Simulation summary

| Crystal | Symmetry | Functional | Remark | Magnetic moment per atom [μ_B/atom] | measured |
|---|---|---|---|---|---|
| Ti3FeC4 | Cmmm | DFT-r2SCAN | - | 0.00 | - |
| Sn₂BiF | P4/nmm | r²SCAN+rVV10 | - | 0.00 | - |
| Bi₂Cu₂O₅ | Pcc2 | r²SCAN+rVV10 | - | 0.00 | - |
| indium orthovanadate (InVO₄) | I4₁/amd | DFT-r2SCAN | - | 0.00 | - |
| NdHfAl₂ | P3̄m1 | DFT-r2SCAN | 4f moments left out; the magnetic order is undecided | 0.04 | - |
| SrGa₂BiAs | P2₁/m | r²SCAN+rVV10 | - | 0.00 | - |
| Ti3CrC | C2/m | DFT-r2SCAN | - | 0.00 | - |
| CoInTeO5 | P-1 | r²SCAN+U+rVV10 | - | 0.00 | - |
| PaMn₂GaSn | I4mm | DFT-r2SCAN | - | 0.19 | - |
| Sc₃Si₂ | P4/mbm | DFT-r2SCAN | the magnetic order is undecided | 0.12 | - |
| Lu₂NiO₅ | C2/c | r²SCAN+U | - | 0.00 | - |
| MgNiFeRuO₆ | R3 | DFT-HSE06 | - | 0.60 | - |
| PdHf2O5 | P2/m | DFT-r2SCAN | - | 0.00 | - |
| ZrTaN3 | Cmcm | DFT-r2SCAN | - | 0.00 | - |
| tungstic oxide (WO₃) | P6₃ | r²SCAN+rVV10 | - | 0.00 | - |
| thorium orthosilicate (ThSiO₄) | I4₁/amd | DFT-r2SCAN | - | 0.00 | - |
| YScFe2Si2 | P4/nmm | DFT-r2SCAN | - | 0.00 | - |
| SrLa₂Al₂SiO₉ | I4/mmm | DFT-HSE06 | - | 0.00 | - |
| Sr₃VSb₃ | C2/m | DFT-r2SCAN | the magnetic order is undecided | 0.00 | - |
| Ta₄CuC | Cm | DFT-r2SCAN | - | 0.00 | - |
| CaAl₂TaS₆ | P2₁ | DFT-r2SCAN | - | 0.00 | - |
| CaGeO₄ | P1 | DFT-r2SCAN | - | 0.03 | - |
| NaLaMgWO₆ | Pc | DFT-r2SCAN | - | 0.00 | - |
| Cu₅AgP₂ | R3m | r²SCAN+rVV10 | - | 0.00 | - |
| lanthanum nickel manganese oxide (La₂NiMnO₆) | C2 | r²SCAN+U | - | 0.00 | La2NiMnO6 (P21/c): saturation moment per atom = 0.439 μB (polycrystal, 5 K, magnetization up to 5 T) |
| Rb₂K₂ZrPo₄ | Pbcn | DFT-r2SCAN | - | 0.00 | - |
| Sr₂ZrSe₄ | Cm | DFT-r2SCAN | - | 0.00 | - |
| In₂Ge | P6₃/mmc | DFT-r2SCAN | - | 0.00 | - |
| Cs2SrSnI6 | P21/c | r²SCAN+rVV10 | - | 0.00 | - |
| V₂ZnSn₂ | Pbcm | DFT-r2SCAN | - | 0.00 | - |
| RhSbSe3 | Pnma | vdW-DF3-opt2 | - | 0.00 | - |
| CuSc2Te2F4 | Amm2 | r²SCAN+rVV10 | - | 0.00 | - |